SiGe in #187, -1.5% biaxial strain in the (10-10) plane | r2SCAN | lowest optical phonon at the zone centre (negative if imaginary): 68.69 cm⁻¹
NiClI, sheet | PBEsol | lattice constant a: 3.662 Å | mean distance to the nearest neighbour: 2.496 Å | height between the outermost atoms: 2.762 Å | shortest distance from Cl to its first shell of neighbours: 2.429 Å | longest distance from Cl to its first shell of neighbours: 2.429 Å
trigonal Ga4TeSeS2 in P3m1, no. 156 | PBE+D3(BJ) | lattice constant a: 3.765 Å | lattice constant c: 15.84 Å | density: 4.695 g/cm³ | mean distance to the nearest neighbour: 2.439 Å
Hg$_5$S$_3$Se$_2$ in #160, +2% biaxial strain in the (0001) plane, other dimensions held | PBEsol | energy relative to the unstrained cell: 7.960 meV/atom | mean in-plane stress, positive in tension: 2.319 GPa
FeCoNi2 in Pmm2 | RPBE | volume: 11.4 Å³ per atom
Si$_7$C in #38, -3.6% biaxial strain in the (001) plane, other dimensions held | PET-OMat-S (machine-learned potential) | energy relative to the unstrained cell: 34.50 meV/atom | mean in-plane stress, positive in tension: -9.301 GPa
FeTaS2Se2 in P-6m2 | rVV10 | volume: 19.8 Å³ per atom
chalcopyrite ZnGeAs2 in I-42d, +3% biaxial strain in the (001) plane | r2SCAN | energy relative to the unstrained cell: 13.31 meV/atom | mean in-plane stress, positive in tension: 3.015 GPa
rock-salt NaBr in Fm-3m, at 6 GPa | LDA | calculated band gap: 4.25 eV [measured: NaBr (NaCl structure, Fm-3m) at ambient pressure: band gap = 7.5 eV]
TaW$_2$Si$_3$ in #8 | PBEsol | volume: 14.7 Å³ per atom
WMoSe6 in Amm2 | HSE06 | calculated band gap: 0.00 eV
h-BN | GFN1-xTB (tight binding) | volume: 9.2 Å³ per atom [measured: volume = 9.04 Å³/atom (diffraction)]